Calculated properties

[DFT-PBEsol] TiTaSi4 in C2/m: cell volume per atom = 14.3 Å3/atom
[TPSS] Fe3Au3O8 in R32, -3% biaxial strain in the (0001) plane: magnetization M = 0.55 μB per atom
[DFT (LDA)] CdCl₂ (cadmium chloride) in #115 (remark: doubtful: it includes the strain energy of another functional's geometry): relative energy vs. the R3̄m polymorph = 107.0 meV/atom
[DFT (LDA)] MgGeSi2As4 in I-4: formation energy per atom = -0.02 eV/atom
[MACE-MPA-0 (machine-learned potential)] CuMgSSe in #156: single-crystal elastic constant C44 = 7.22 GPa, Poisson's ratio (Hill) = 0.408, aggregate compressional wave velocity VP = 4.300 km/s, vt (polycrystal) = 1.695 km/s, θD from the mean sound velocity = 202.8 K
[GLLB-SC] Cd₃SSe₂ in #146, +1% (0001) biaxial strain: average electron effective mass = 0.12 m₀
[DFT (LDA)] VTiO₄ in #65, +2.4% (100) biaxial strain: magnetization M = 0.17 μB per atom
[MACE-MPA-0 (machine-learned potential)] NiPdRuSi₆ in #156: lowest ω_opt(Γ) (< 0 if imaginary) = 37.67 1/cm
[DFT-PBE] ordered Al₀.₅In₀.₅GaO₃ in #146: formation energy per atom = -2.01 eV/atom
[DFT-PBEsol] ordered Hf₀.₂₅Zr₀.₇₅S₂ in #47: cell volume per atom = 19.7 Å3/atom
[DFT-r2SCAN] ZrTaN2 in P4/mmm: calculated energy gap = 0.00 eV
[DFT-PBE] NiPt₃Si₄ in #6, -0.5% (001) biaxial strain: lattice constant a = 5.476 Å, b-axis lattice constant = 3.553 Å, cell length c = 5.973 Å, density ρ = 10.81 g cm⁻³, average distance from each atom to its closest neighbor = 2.389 Å, minimum first-shell coordination distance d_min of Ni = 2.363 Å
[PET-MAD-S 1.6 (machine-learned potential)] ordered Ge₀.₂₅Si₀.₇₅O₂ in #42, under 12 GPa: cell volume per atom = 16.8 Å3/atom
[DFT-PBE] BiCuTeSe in #26, +2% (100) biaxial strain: cell volume per atom = 30.2 Å3/atom
[RPBE] ordered InSe₀.₅S₀.₅, sheet: calculated energy gap = 1.39 eV
[PET-OMat-S (machine-learned potential)] Al₃Cu₂ in #164, -1.6% (0001) biaxial strain: strain energy = 5.592 meV/atom, average in-plane stress (σxx + σyy)/2 (tensile > 0) = -3.856 GPa
[MACE-MPA-0+D3(BJ) (machine-learned potential)] Zn4GeSi3As8 in P-4: bulk modulus = 76 GPa
[PET-OMat-S (machine-learned potential)] ordered Hf₀.₂₅Zr₀.₅Ti₀.₂₅O₂ in #21, +0.8% uniaxial strain parallel to [001]: strain energy = 0.382 meV/atom, uniaxial tensile stress (negative in compression) = 1.086 GPa
[RPBE] W₂VN₃ in #155, ordered, space group R32, 42% unlike pairs (remark: doubtful: it includes the strain energy of another functional's geometry): configurational energy relative to the ordered R32 structure containing 67% unlike pairs = 14.96 meV/atom
[DFT (LDA)] Al₇CoTi₄ in #44: near-Fermi-level density of states (DOS, window half-width ≈ 0.4 eV) = 0.629 states/eV per atom
[MACE-MPA-0 (machine-learned potential)] WSiC₂ in #186, -3% (0001) biaxial strain: lowest ω_opt(Γ) (< 0 if imaginary) = 67.07 1/cm
[CHGNet 0.3.0+D3(BJ) (machine-learned potential)] 4H-zinc sulfide, -1.5% (0001) biaxial strain: cell volume per atom = 19.3 Å3/atom [experiment: unstrained ZnS (4-layer polytype, P63mc): volume = 19.81 Å³/atom (diffraction)]
[SCAN] Ta₃As₅ in #47, under 12 GPa: near-Fermi-level density of states (DOS, window half-width ≈ 0.2 eV) = 0.506 states/eV per atom
[DFT-PBE] ordered SrZr₀.₅Ti₀.₅O₃ in #87: low-frequency dielectric constant = 111.4